Compound	Symmetry	Case	Method	Remark	Result	measured
MoP	P-6m2	at a pressure of 2 GPa	DFT (PBE)	-	DOS within ~0.2 eV of EF 0.402 states/eV per atom; average electron speed at the Fermi level 6.045 10⁵ m/s	-
AgCuAl2	P3m1	-	DFT (PBEsol)	doubtful	DOS within ~0.2 eV of EF 0.271 states/eV per atom	-
cubic ReO3	Pm-3m	at 5 GPa	rev-vdW-DF2	doubtful	DOS within ~0.2 eV of EF 0.225 states/eV per atom	-
SrPd2Ge2	I4/mmm	at the lattice parameters of CaPd2Ge2	DFT (PBE)	-	DOS within ~0.2 eV of EF 0.567 states/eV per atom	-
MgNiP	F-43m	-	r2SCAN meta-GGA	-	DOS within ~0.2 eV of EF 0.504 states/eV per atom; average electron speed at the Fermi level 5.732 10⁵ m/s	-
ZrVC2	R3m	-	DFT-LDA	-	DOS within ~0.2 eV of EF 0.647 states/eV per atom; average electron speed at the Fermi level 2.518 10⁵ m/s	-
Ti2CGe MAX phase	-	+1.5% uniaxial deformation along [0001], cell otherwise fixed	DFT (PBEsol)	-	DOS within ~0.2 eV of EF 0.397 states/eV per atom; strain energy 2.699 meV atom⁻¹; uniaxial stress (+ tensile, − compressive) 4.436 GPa	-
NiCuAl3	P3m1	-	DFT (PBE)	-	DOS within ~0.2 eV of EF 0.203 states/eV per atom	-
NbO	Pm-3m	-	DFT-LDA	-	DOS within ~0.2 eV of EF 0.371 states/eV per atom	-
NiAs-type PtSn	P63/mmc	-	DFT-LDA	-	DOS within ~0.2 eV of EF 0.372 states/eV per atom; average electron speed at the Fermi level 9.538 10⁵ m/s	-
Ti3Ni2	P-3m1	-	r2SCAN meta-GGA	-	DOS within ~0.2 eV of EF 0.795 states/eV per atom; spin polarisation in the vicinity of the Fermi level 48.20 %; maximum atom-resolved spin moment 0.799 μ_B	-
CaF2-type NiSi2	-	-	vdW-DF	-	DOS within ~0.2 eV of EF 0.314 states/eV per atom; average electron speed at the Fermi level 7.230 10⁵ m/s	-
MoPt2-type VPt2	-	-	DFT-LDA	-	DOS within ~0.2 eV of EF 0.667 states/eV per atom; average electron speed at the Fermi level 4.753 10⁵ m/s	-
LiGaSb	P6_3/mmc	-	WC	-	DOS within ~0.2 eV of EF 0.202 states/eV per atom	-
GeIn	Pm-3m	-	DFT (PBEsol)	-	DOS within ~0.2 eV of EF 0.491 states/eV per atom; average electron speed at the Fermi level 12.39 10⁵ m/s; orientationally averaged unscreened plasma frequency 10.53 eV; (ρλ)_avg over directions 6.192 10⁻¹⁶ Ω m²	-
Li2RhAl	F-43m	at the lattice parameters of Li2RhGa	DFT-LDA	-	DOS within ~0.2 eV of EF 0.319 states/eV per atom; average electron speed at the Fermi level 7.991 10⁵ m/s	-
famatinite Cu3SbS4	I-42m	at 4 GPa	DFT (PBE)	-	DOS within ~0.2 eV of EF 0.227 states/eV per atom	-
Ba2N	R-3m	-2.4% (0001) biaxial strain	r2SCAN meta-GGA	-	DOS within ~0.2 eV of EF 0.562 states/eV per atom; average electron speed at the Fermi level 3.017 10⁵ m/s; orientationally averaged unscreened plasma frequency 2.200 eV; basal-plane Drude plasma energy ħω_p 2.639 eV; Drude plasma frequency for light polarized along c 0.774 eV; (ρλ)_avg over directions 33.37 10⁻¹⁶ Ω m²	-
hcp Ti	-	-	DFT (PBEsol)	-	DOS within ~0.2 eV of EF 1.066 states/eV per atom; average electron speed at the Fermi level 2.748 10⁵ m/s; orientationally averaged unscreened plasma frequency 3.938 eV; basal-plane Drude plasma energy ħω_p 3.906 eV; Drude plasma frequency for light polarized along c 4.002 eV; (ρλ)_avg over directions 11.40 10⁻¹⁶ Ω m²	plasma energy = 2.52 eV (Drude fit by eye to infrared optical constants)
AgCuSn	R3m	-	r2SCAN meta-GGA	-	DOS within ~0.2 eV of EF 0.317 states/eV per atom; average electron speed at the Fermi level 9.785 10⁵ m/s	-
AlNbCN	P3m1	-	vdW-DF-C09	-	DOS within ~0.2 eV of EF 0.634 states/eV per atom; average electron speed at the Fermi level 2.338 10⁵ m/s	-
TiTaWAl5	P4/mmm	-	DFT-LDA	-	DOS within ~0.2 eV of EF 0.552 states/eV per atom	-
VN	P-62m	-	DFT (PBEsol)	-	DOS within ~0.2 eV of EF 0.278 states/eV per atom; orientationally averaged unscreened plasma frequency 3.124 eV; basal-plane Drude plasma energy ħω_p 3.254 eV; Drude plasma frequency for light polarized along c 2.845 eV; (ρλ)_avg over directions 18.78 10⁻¹⁶ Ω m²; basal-plane resistivity scaling figure of merit (ρ0λ) 17.08 10⁻¹⁶ Ω m²	VN (Fm-3m): plasma energy = 8.04 eV (film, 295 K, Drude-Lorentz fit to published optical spectra), plasma energy = 6.4 eV (film, 300 nm, spectroscopic ellipsometry)
1T-LiTiS2	P-3m1	+0.8% biaxial strain in the (11-20) plane	r2SCAN meta-GGA	-	DOS within ~0.2 eV of EF 0.542 states/eV per atom; average electron speed at the Fermi level 3.534 10⁵ m/s; orientationally averaged unscreened plasma frequency 3.688 eV; (ρλ)_avg over directions 14.91 10⁻¹⁶ Ω m²; strain energy 0.994 meV atom⁻¹; mean in-plane stress σ∥ (positive = tensile) 1.209 GPa	-